First-principles data

formula, space group, case, theory, remark, result, experiment
ZnCdTe2, P-4m2, -, GGA-PBEsol, -, bulk modulus 46 GPa, -
Mg2ZnO3, I4/mmm, +0.75% biaxial strain in the (001) plane, GGA-PBEsol, -, lattice constant a 3.019 Å; lattice constant c 12.61 Å; density 4.682 g/cm³; mean distance to the nearest neighbour 2.096 Å; shortest distance from O to its first shell of neighbours 2.085 Å; longest distance from O to its first shell of neighbours 2.135 Å, -
B1 lithium fluoride, -, -, GGA-PBEsol, -, volume 8 Å³ per atom, volume 8.17 Å³/atom (diffraction)
dolomite CaMgC2O6, R-3, -1% biaxial strain in the (0001) plane, PET-OMat-S (machine-learned potential), -, "energy relative to the unstrained cell 1.411 meV/atom; mean in-plane stress, positive in tension -2.025 GPa", -
AlB2-type magnesium diboride, P6/mmm, -, PET-OMat-S (machine-learned potential), -, volume 10 Å³ per atom, volume 9.68 Å³/atom (diffraction)
body-centered cubic niobium, -, pressurized to 12 GPa, PET-OMat-S (machine-learned potential), -, volume 17 Å³ per atom, Nb (Im-3m) at ambient pressure: volume 18.56 Å³/atom (diffraction)
cubic boron arsenide, F-43m, pressurized to 3 GPa, GW (G0W0@PBE), -, calculated smallest direct gap 4.136 eV, "BAs (zinc blende, F-43m) at ambient pressure: smallest direct gap 4.12 eV (300 K, spectroscopic ellipsometry)"
alpha-quartz silica, -, biaxially strained by +1.2% in the (0001) plane, BKS (force field), -, volume 13 Å³ per atom, unstrained SiO2 (P3121): volume 12.56 Å³/atom (diffraction)
rock-salt TiN, Fm-3m, "+2% uniaxial strain along [111], other dimensions held", RPBE, -, "density of states within about 0.2 eV of the Fermi level 0.458 states/eV per atom; mean Fermi velocity 6.561 10⁵ m/s; Drude plasma energy (mean over directions) 7.345 eV; Drude plasma energy (in the basal plane) 7.412 eV; Drude plasma energy (along c) 7.208 eV; resistivity times mean free path, ρλ (mean over directions) 6.231 10⁻¹⁶ Ω m²", unstrained TiN (Fm-3m): plasma energy 7 eV
cubic Laves phase CaPt2, -, -, r²SCAN, -, volume 19 Å³ per atom, -
rutile ZnF2, P42/mnm, at 12 GPa, PET-MAD-S 1.6 (machine-learned potential), -, volume 11 Å³ per atom, ZnF2 (P42/mnm) at ambient pressure: volume 11.56 Å³/atom (diffraction)
wurtzite silicon carbide, -, wurtzite input cell, LDA, -, calculated band gap 2.2 eV, band gap 3.33 eV (optical)
HfZr2C3, I4/mmm, on the lattice of HfTa2C3, r²SCAN, -, "density of states within about 0.2 eV of the Fermi level 0.116 states/eV per atom; Drude plasma energy (mean over directions) 3.295 eV; Drude plasma energy (in the basal plane) 3.299 eV; Drude plasma energy (along c) 3.287 eV; resistivity times mean free path, ρλ (mean over directions) 31.64 10⁻¹⁶ Ω m²; resistivity times mean free path, ρλ (in the basal plane) 31.70 10⁻¹⁶ Ω m²", -
CaC2, I4/mmm, +1.6% biaxial strain in the (100) plane, HSE06@PBE, -, calculated band gap 2.5 eV, -
ScIrSi3, I4mm, -, r²SCAN, -, volume 16 Å³ per atom, -
NaCl-type calcium sulfide, -, biaxially strained by -1.6% in the (111) plane, PET-OMat-S (machine-learned potential), -, "energy relative to the unstrained cell 4.432 meV/atom; mean in-plane stress, positive in tension -1.931 GPa", -
SnGe4C, I-4m2, -, GGA-PBEsol, -, volume 21 Å³ per atom, -
RbBiS2, R-3m, -, r2SCAN+D4, doubtful: it includes the strain energy of another functional's geometry, energy of formation -1.0 eV per atom, -
Ga2Al2P3As, P3m1, -, HSE, -, calculated band gap 2.2 eV, -
ScGaN2, P3m1, -, GGA-PBEsol, -, volume 13 Å³ per atom, -
tetragonal diplatinum silicide, -, -, GGA-PBE, -, "resistivity times mean free path, ρλ (in the basal plane) 17.65 10⁻¹⁶ Ω m²; resistivity times mean free path, ρλ (along c) 6.553 10⁻¹⁶ Ω m²", -
MoSb, P-6m2, -, GGA-PBEsol, -, density 9.387 g/cm³; mean distance to the nearest neighbour 2.710 Å; lattice constant a 3.525 Å; lattice constant c 3.579 Å; mean distance from the Sb site to its 6 nearest neighbours 2.710 Å, -
marcasite iron disulfide, Pnnm, pressurized to 5 GPa, GGA-PBEsol, without LO-TO splitting, top optical phonon 500 cm⁻¹, FeS2 (Pnnm) at ambient pressure: highest zone-centre phonon 455 cm⁻¹ (Raman scattering)
rock-salt hafnium carbide, Fm-3m, +3% [001]/[110] shear strain, LDA, -, "density of states within about 0.2 eV of the Fermi level 0.144 states/eV per atom; Drude plasma energy (mean over directions) 3.563 eV; resistivity times mean free path, ρλ (mean over directions) 27.51 10⁻¹⁶ Ω m²; energy relative to the unstrained cell 6.019 meV/atom; shear stress 5.345 GPa", -